DFT results

* nickel bismuthide (NiBi) (space group #63), Al-for-Ni substitution (AlNi), sublattice concentration 1/12: r2SCAN lattice parameter along the a axis 3.804 Å, cell length b 9.943 Å, length of lattice vector c 4.066 Å, avg. dopant–NN distance (9 neighbors) 2.834 Å, lattice volume change on a per-atom basis 2.942 %
* V15PbAl8C8 (space group #156): PBEsol lattice parameter along the a axis 5.793 Å, length of lattice vector c 13.37 Å
* Heusler ZrCo2Al, Pb-for-Al substitution (PbAl), sublattice concentration 1/8: r2SCAN lattice parameter along the a axis 6.086 Å, avg. dopant–NN distance (8 neighbors) 2.715 Å, lattice volume change on a per-atom basis 2.075 %
* ZrTi2SnS8 (space group P2/m), Nb substituting for Sn, 1 in 4: r2SCAN+D3(BJ) lattice parameter along the a axis 6.125 Å, cell length b 3.546 Å, length of lattice vector c 11.57 Å, avg. dopant–NN distance (6 neighbors) 2.461 Å, lattice volume change on a per-atom basis -0.847 %
* HgZn4S4Se (space group #8): r2SCAN lattice parameter along the a axis 6.769 Å, cell length b 3.908 Å, length of lattice vector c 16.31 Å
* VO3 (space group #12), N-for-O substitution (N_O) (site 4 of 6), sublattice concentration 1/24: rVV10 lattice parameter along the a axis 11.74 Å, cell length b 3.639 Å, length of lattice vector c 10.53 Å, avg. dopant–NN distance (3 neighbors) 1.956 Å, lattice volume change on a per-atom basis -0.643 %
* CdZn5S4Se2 (space group Pm), P substituting for Se (site 1 of 2), 1 in 4: r2SCAN lattice parameter along the a axis 6.823 Å, cell length b 3.860 Å, length of lattice vector c 9.673 Å, avg. dopant–NN distance (4 neighbors) 2.338 Å, lattice volume change on a per-atom basis -1.237 %
* Zr3TaWC5 (space group #160), Hf-for-Zr substitution (HfZr) (site 3 of 3), sublattice concentration 1/12: r2SCAN lattice parameter along the a axis 3.246 Å, length of lattice vector c 39.59 Å, avg. dopant–NN distance (6 neighbors) 2.315 Å, lattice volume change on a per-atom basis 0.090 %
* TaMoSiC3 (space group #156): r2SCAN lattice parameter along the a axis 6.374 Å, length of lattice vector c 8.452 Å
* CaNb2Ir2 (space group #139): r2SCAN lattice parameter along the a axis 4.459 Å, length of lattice vector c 10.36 Å
* Zr3CrSe6 (space group #148): r2SCAN lattice parameter along the a axis 6.498 Å, length of lattice vector c 19.13 Å
* GeSi5 (space group Pmm2), B substituting for Si (site 3 of 7), 2.5% B: r2SCAN lattice parameter along the a axis 3.842 Å, cell length b 11.57 Å, length of lattice vector c 5.446 Å, avg. dopant–NN distance (4 neighbors) 2.104 Å, lattice volume change on a per-atom basis -1.801 %
* L21 TiFe2Al: PBEsol lattice parameter along the a axis 5.759 Å [observed: a = 5.878 Å (X-ray diffraction)]
* Cr3C2 (space group Cmcm): r2SCAN lattice parameter along the a axis 2.815 Å, cell length b 9.197 Å, length of lattice vector c 6.851 Å, mass per unit volume 6.740 g/cc, average nearest-neighbor distance 1.960 Å, mean interatomic distance between chromium and its 4 nearest neighbouring atoms 2.021 Å [observed: Cr3C2 (orthorhombic, Pnma): density = 6.68 g/cm³ (X-ray density)]
* Sc2ZnSnN4 (space group #6): r2SCAN lattice parameter along the a axis 5.332 Å, cell length b 3.470 Å, length of lattice vector c 6.027 Å
* Ti2FeCoSb2 (space group #115), Nb-for-Ti substitution (NbTi), sublattice concentration 1/8: PBEsol lattice parameter along the a axis 4.136 Å, length of lattice vector c 5.838 Å, avg. dopant–NN distance (4 neighbors) 2.514 Å, lattice volume change on a per-atom basis 0.102 %
* Co7Cu3 (space group P3m1): r2SCAN lattice parameter along the a axis 2.478 Å, length of lattice vector c 20.51 Å
* RbKSb2S4 (space group #5), Sn-for-Sb substitution (SnSb) (site 2 of 2), sublattice concentration 1/8: HSE06 lattice parameter along the a axis 8.976 Å, cell length b 9.757 Å, length of lattice vector c 6.910 Å, avg. dopant–NN distance (4 neighbors) 2.567 Å, lattice volume change on a per-atom basis 0.316 %
* CsPdCl3 (space group #72): HSE06 lattice parameter along the a axis 10.64 Å, cell length b 13.98 Å, length of lattice vector c 9.058 Å, mass per unit volume 3.410 g/cc, average nearest-neighbor distance 2.557 Å, min. internuclear distance 2.279 Å
* TaSn3S6Se2 (space group Pm): r2SCAN+rVV10 lattice parameter along the a axis 6.474 Å, cell length b 3.657 Å, length of lattice vector c 11.94 Å, mass per unit volume 5.214 g/cc, average nearest-neighbor distance 2.538 Å, angle between the a and c axes of the conventional cell 90.33 deg
* Pb6STe4Se (space group #8): HSE06 lattice parameter along the a axis 23.38 Å, cell length b 4.499 Å, angle between the a and c axes of the conventional cell 109.4 deg, mean interatomic distance between tellurium and its 6 nearest neighbouring atoms 3.241 Å, mean interatomic distance between selenium and its 6 nearest neighbouring atoms 3.121 Å
* Sr2AgZn4Ga3 (space group #115): r2SCAN lattice parameter along the a axis 4.439 Å, length of lattice vector c 10.43 Å
* HfZrCS (space group #164): r2SCAN lattice parameter along the a axis 3.403 Å, length of lattice vector c 12.11 Å
* W3Si5C8 (space group #6): r2SCAN lattice parameter along the a axis 5.614 Å, cell length b 3.080 Å, length of lattice vector c 10.52 Å